DFT results

When Zn5S3SeTe [R3m] ((0001) in-plane biaxial strain of -3.6%) is calculated with GGA-PBE, the cell volume per atom is 21.5 Å³ per atom.
We ran PET-OMAD-S (machine-learned potential) on niobium metal [Im-3m] and found that its cell volume per atom is 17.5 Å³ per atom. In experiments on it, the volume is 17.98 Å³/atom (diffraction).
We ran r²SCAN on Cd3SeTe2 [P3m1] and found that its cell volume per atom is 33.0 Å³ per atom.
We ran SevenNet-0 (machine-learned potential) on TiHf2NbO8 [Pmmm] (+2.4% biaxial strain in the (100) plane) and found that its cell volume per atom is 12.4 Å³ per atom.
When the tin cadmium oxide Sn5Cd3O8 [Cm] is calculated with rVV10, the cell volume per atom is 18.4 Å³ per atom.
We ran MACE-MPA-0 (machine-learned potential) on the lanthanum scandium indium oxide LaScIn2O6 [R32] and found that its cell volume per atom is 13.8 Å³ per atom.
When beta1-trinickel silicide is calculated with GGA-PBEsol, the cell volume per atom is 10.4 Å³ per atom.
We ran EAM (force field) on Co3Pt2Ni3 intermetallic [P-4m2] ((001) in-plane biaxial strain of -0.8%) and found that its cell volume per atom is 11.6 Å³ per atom.
We ran GGA-PBEsol on Ca2SiO4 [P-3m1] and found that its cell volume per atom is 12.8 Å³ per atom. As measured, Ca2SiO4 (P21/c) has a volume of 12.38 Å³/atom (diffraction).
When GeBi2Sb2Te7 [P-3m1] ((0001) in-plane biaxial strain of +1%) is calculated with rev-vdW-DF2, the cell volume per atom is 32.7 Å³ per atom.
We ran GGA-PBE on Ti2V2Si3Ge [Pmmm] and found that its cell volume per atom is 14.2 Å³ per atom.
When fct CoPt is calculated with MACE-MPA-0 (machine-learned potential), the cell volume per atom is 13.5 Å³ per atom. As measured, it has a volume of 13.34 Å³/atom (diffraction).
When BAlNP [R3m] is calculated with GGA-PBEsol, the cell volume per atom is 11.4 Å³ per atom.
We ran BLYP on KNbO3 [Pm-3m] and found that its cell volume per atom is 13.4 Å³ per atom. In experiments on KNbO3 (P4mm), the volume is 12.98 Å³/atom (diffraction).
We ran PET-OMAD-S (machine-learned potential) on the magnesium lithium germanide Mg2LiGe [F-43m] and found that its cell volume per atom is 18.5 Å³ per atom.
We ran GGA-PBEsol on Co2Ni6Si3Ge [P3m1] (external pressure of 10 GPa) and found that its cell volume per atom is 10.3 Å³ per atom.
When the magnesium cadmium zinc oxide Mg2CdZnO4 [P3m1] (P3m1 ordering, 30% unlike pairs) is calculated with GGA-PBEsol, the cell volume per atom is 12.9 Å³ per atom.
We ran GGA-PBE on the potassium chromium platinum fluoride K4CrPtF12 [R-3m] ((0001) in-plane biaxial strain of +1.5%) and found that its cell volume per atom is 17.2 Å³ per atom.
We ran LDA on CuGe2SnO5 [P3m1] and found that its cell volume per atom is 13.6 Å³ per atom.
When BaPbNb2O6 [Fm-3m] is calculated with r²SCAN, the cell volume per atom is 13.6 Å³ per atom.
We ran GGA-PBEsol on ζ′-Au5Sn ((0001) in-plane biaxial strain of +0.75%) (remark: doubtful: the k-mesh, or the interpolation on it, may be too coarse) and found that its cell volume per atom is 18.2 Å³ per atom. Experimentally, unstrained Au5Sn (R32) has a volume of 17.88 Å³/atom (diffraction).
We ran GGA-PBE on Pb4SnSe3Te2 [Cm] and found that its cell volume per atom is 31.7 Å³ per atom.
When Hf2Zr3SiCN3 [Imm2] is calculated with PET-MAD-S 1.6 (machine-learned potential), the cell volume per atom is 13.6 Å³ per atom.
When simple cubic arsenic is calculated with PBE+D4, the cell volume per atom is 19.8 Å³ per atom. When As (R-3m) is measured, the volume is 21.52 Å³/atom (299 K, diffraction).
When GeSi2N4 [Pm] ((001) in-plane biaxial strain of +1.5%) is calculated with GFN1-xTB (tight binding), the cell volume per atom is 12.0 Å³ per atom.
We ran GGA-PBE on MgLi2Sn intermetallic [Fm-3m] and found that its cell volume per atom is 18.6 Å³ per atom.
We ran PET-OMAD-S (machine-learned potential) on 211 MAX phase vanadium aluminum carbide ((0001) in-plane biaxial strain of -2%) and found that its cell volume per atom is 11.3 Å³ per atom.
When Ca3VAl5 intermetallic [P63/mmc] is calculated with GGA-PBE, the cell volume per atom is 22.7 Å³ per atom.
We ran LDA on Hf3S4Se2 [P-3m1] ((0001) in-plane biaxial strain of -1%) and found that its cell volume per atom is 21.1 Å³ per atom.
When MnP-type nickel monosilicide (+0.5% [010] uniaxial strain) is calculated with SevenNet-0 (machine-learned potential), the cell volume per atom is 12.2 Å³ per atom. When unstrained NiSi (Pnma) is measured, the volume is 12.10 Å³/atom (diffraction).
When Fe2CoPd intermetallic [P-6m2] is calculated with EAM (force field), the cell volume per atom is 12.4 Å³ per atom.
When the indium cobalt bismuth sulfide InCo3BiS2 [R-3m] ((0001) in-plane biaxial strain of +1.5%) is calculated with GGA-PBEsol, the cell volume per atom is 15.9 Å³ per atom.